DFT results

## La8P3NS3 (space group R-3m), Cl substituting for S, 1 in 6
HISS results
density of states within about 0.4 eV of the Fermi level: 0.505 states/eV per atom

## Ni4Zn3Ga (space group Pmma), neutral Ga vacancy, 32-atom cell, from the pure elements
r2SCAN results
formation energy: 2.55 eV

## intermetallic PtAg(0 1 0) (space group Pmmn, no. 59), 9.4 Å thick layer
PBEsol results
remark: doubtful: the cells may differ in a second way, such as a distortion that only some of them made, so their differences needn't come from the stated change
work function: 5.16 eV

## In2HfSiO7 (space group Cm, no. 8)
r2SCAN results
mean electron effective mass: 0.42 m_e

## WMo3S4Se4 (space group P-6m2), neutral Se-on-Mo antisite (next to 6 S), 36-atom cell
HSE06+D3(BJ) results
computed gap between filled and empty levels: 0.000 eV

## tantalum tungsten carbide (TaWC) (space group P-3m1, no. 164), neutral Ta vacancy (site 1 of 2), 48 atoms per supercell, pure elements as reference
HSE06 results
remark: doubtful: it includes the strain energy of another functional's geometry
formation energy: 5.14 eV

## Hf2Nb2S5Te3 (space group Pm, no. 6), Bi atom occupying a Te lattice site (site 3 of 3), 1 in every 6 substituted
r2SCAN+rVV10 results
substitution energy: 1.35 eV

## calcium orthovanadate (space group C2/m, no. 12), Ta atom occupying a vanadium lattice site, 1 in every 8 substituted
r2SCAN results
computed widest gap near the Fermi level: 3.869 eV
computed gap between filled and empty levels: 3.869 eV
observed: undoped Ca3V2O8 (R3c): band gap = 3.55 eV (powder, UV-vis diffuse reflectance)